Computed values

Calculations on WMoS4 in P-6m2 with PET-OMAD-S+D3(BJ) (machine-learned potential) yield a mean atomic volume of 16.4 Å3/atom. With DFT-LDA, we obtain for ordered Hg$_{0.5}$Zn$_{0.5}$S in R3m, #160 a formation energy from the elements of -0.69 eV per atom. Calculations on olivine LiFePO$_4$ (+1% axial strain in the [100] direction) with DFT (PBEsol) (remark: not the ground state; doubtful: the gap is so narrow that the bands may be crossed or inverted) yield a calculated band gap E$_g$ of 0.12 eV. With PET-MAD-S 1.6 (machine-learned potential), we obtain for Hg$_6$S$_3$Se$_2$Te in P3m1, #156 a compression modulus of 48 GPa. Calculations on Hf2SSe3 in P3m1 (-1% biaxial strain in the (0001) plane) with MACE-MPA-0+D3(BJ) (machine-learned potential) (remark: without LO-TO splitting) yield a highest Γ-point phonon frequency of 311 cm-1. With r2SCAN meta-GGA, we obtain for W$_4$N$_3$ in I4/mmm, #139 (at 4 GPa) a lattice parameter a of 4.232 Å, a unit-cell parameter c of 8.628 Å, a D$_{calc}$ of 16.71 g/cm^3, a ⟨d$_{NN}$⟩ of 2.124 Å, a minimum distance from N to its nearest neighbors of 2.116 Å and a first-shell N bond distance (max.) of 2.157 Å. With PBEsol0, we obtain for Ba2LaTaO6 in C2/m (+2% biaxial strain in the (001) plane) a calculated band gap E$_g$ of 5.72 eV. Calculations on Al$_2$O$_3$ in R$\bar{3}$, #148 (+2% axial strain in the [0001] direction) with DFT (PBEsol) yield an average electron effective mass of 0.39 m0. With SevenNet-0 (machine-learned potential), we obtain for LuY$_2$O$_4$Cl in P4/mmm, #123 a lowest zone-center optical phonon frequency (negative if imaginary) of -66.18 cm-1. Calculations on LiTiO2 in R3m with r2SCAN meta-GGA yield a lattice parameter a of 2.880 Å, a unit-cell parameter c of 15.51 Å, a D$_{calc}$ of 3.882 g/cm^3 and a ⟨d$_{NN}$⟩ of 2.055 Å. When LiTiO2 (Fm-3m) is measured, the density is 3.8 g/cm³ (powder, cubic, disordered Li and Ti). Calculations on B$_8$N$_6$PAs in Pmm2, #25 (at 1.5 GPa) with PET-MAD-S 1.6+D3(BJ) (machine-learned potential) yield a mean atomic volume of 10.4 Å3/atom. Calculations on LiMnPO$_4$ in Pnma, #62 (+1.5% axial strain in the [001] direction) with DFT (PBEsol) (remark: not the ground state) yield a first-shell O bond distance (max.) of 1.568 Å and a mean transverse strain ε$_{trans}$ of -0.347 %. Calculations on a 2D slab of Sn$_2$PtSSe$_5$ (under an in-plane biaxial strain of +1.5%) with DFT-LDA yield a calculated minimum direct band gap of 1.170 eV. With PET-OMat-S+D3(BJ) (machine-learned potential), we obtain for YSc$_2$Ga$_3$N$_6$ in Cm, #8 a lowest zone-center optical phonon frequency (negative if imaginary) of -149.8 cm-1. With DFT (PBEsol), we obtain for Ge$_{13}$C$_3$ in Cm, #8 a calculated band gap E$_g$ of 0.00 eV. With DFT (PBEsol), we obtain for CdZnIn4O8 in F-43m (-1% biaxial strain in the (110) plane) a mean atomic volume of 13.1 Å3/atom. Calculations on Pb4SSeTe2 in #160 with SevenNet-0 (machine-learned potential) yield a mean atomic volume of 31.9 Å3/atom. Calculations on CsRbZrI$_6$ in F$\bar{4}$3m, #216 with DFT (PBE) (remark: without LO-TO splitting) yield a highest Γ-point phonon frequency of 178 cm-1. With DFT-LDA, we obtain for NbP in I4$_1$md, #109 a mean atomic volume of 15.3 Å3/atom. With r2SCAN meta-GGA, we obtain for NbMnC in Pnc2, #30 (+3.6% axial strain in the [001] direction) a total magnetic moment per atom of 0.70 Bohr magnetons per atom. Calculations on Ca$_3$Cd in Fm$\bar{3}$m, #225 with PET-OMat-S (machine-learned potential) (remark: without LO-TO splitting) yield a highest Γ-point phonon frequency of 174 cm-1. With AM05, we obtain for vacancy-ordered double perovskite Cs2SnCl6 in Fm-3m (+1.5% biaxial strain in the (001) plane) a mean atomic volume of 34.5 Å3/atom. As measured, unstrained Cs2SnCl6 (Fm-3m) has a volume of 30.78 Å³/atom (diffraction). Calculations on FeSi-type RuGe with DFT (PBEsol) yield a mean atomic volume of 14.4 Å3/atom. With HSE06@PBE, we obtain for a 2D slab of Tl$_4$O$_3$ (under an in-plane biaxial strain of +2%) an E$_{vac}$ − E$_{CBM}$ of 3.54 eV. With r2SCAN meta-GGA, we obtain for WMoS$_2$Se$_2$ in Pm, #6 a calculated band gap E$_g$ of 0.96 eV. In the lab, WMoS2Se2 (alloy, P63/mmc) shows an optical gap of 1.74 eV (nanostructure, UV-Vis absorbance). With DFT-LDA, we obtain for RuAl$_2$B$_6$ in R$\bar{3}$m, #166 a mean density of states in a window of roughly ±0.2 eV centred on E$_F$ of 0.442 states/eV per atom. With DFT-LDA, we obtain for a 2D slab of ZrSSe a ⟨d$_{NN}$⟩ of 2.566 Å, a geometric thickness (center to center of the outermost atoms) of 3.005 Å, a lattice parameter a of 3.649 Å and a mean bond length between the Zr site and its 6 nearest neighbours of 2.590 Å. With DFT-LDA, we obtain for Ga2Al3P2As3 in R3m (+1% uniaxial strain along [1-100]) a calculated minimum direct band gap of 1.009 eV. With DFT (PBE), we obtain for marcasite-type RuAs2 in Pnnm (+1% biaxial strain in the (001) plane) a calculated band gap E$_g$ of 0.47 eV. When unstrained RuAs2 (Pnnm) is measured, the band gap is 0.8 eV. With DFT (PBE), we obtain for InB3N4 in P-6m2 (remark: doubtful: the gap is so narrow that the bands may be inverted) an orientationally averaged effective hole mass (harmonic average) of 0.261 m0. Calculations on Hf$_3$TiVN$_5$ in Imm2, #44 (-1% axial strain in the [010] direction) with DFT (PBE) (remark: doubtful) yield a first-shell Hf bond distance (max.) of 2.269 Å and a mean transverse strain ε$_{trans}$ of 0.200 %. With DFT (PBE), we obtain for GeSi$_4$C$_4$Sn in R3m, #160 ((0001)-plane biaxial strain: +1.6%) a perpendicular strain ε$_⊥$ along the (0001) normal of -0.734 %.